Computed values

| Formula | Space group | Functional | Formation energy from the elements [eV atom⁻¹] | measured |
|---|---|---|---|---|
| orthorhombic B4 Ta1 W3 | No. 44 | r2SCAN | -0.51 | - |
| hexagonal C9 Mo7 Sc2 | No. 187 | r2SCAN | -0.28 | - |
| cubic Fe1 Ge1 W1 | No. 216 | r2SCAN | 0.04 | - |
| triclinic Br1 F4 Li1 Mo1 O1 | No. 1 | rev-vdW-DF2 | -2.32 | - |
| orthorhombic Ba4 O1 P2 | No. 64 | r2SCAN | -1.69 | - |
| tetragonal Ca1 O8 Th1 V2 | No. 119 | r2SCAN+U | -3.16 | - |
| Zr5Al4 | P63/mcm | r2SCAN | -0.46 | formation enthalpy = -468 kJ/mol (Knudsen effusion) |
| orthorhombic Cd2 S4 Tl2 Zn1 | No. 72 | r2SCAN+rVV10 | -0.64 | - |
| K2LiVO4 | P21 | r2SCAN | -2.44 | - |
| hexagonal B4 Ho1 Sc1 | No. 191 | r2SCAN | -0.78 | - |
| monoclinic Ca1 Fe2 Na3 O12 P3 | No. 15 | r2SCAN+U | -2.51 | - |
| tetragonal Pt2 S1 Se1 | No. 115 | HSE06 | -0.55 | - |
| hexagonal C1 Os3 Tc2 | No. 194 | r2SCAN | 0.16 | - |
| trigonal As2 Mg2 Pb1 | No. 164 | r2SCAN+rVV10 | -0.55 | - |
| trigonal Be38 Hf1 Li4 Lu2 Pt9 | No. 156 | r2SCAN | -0.48 | - |
| Cs2(NO3)(N3) | P-421m | r2SCAN+rVV10 | -0.74 | - |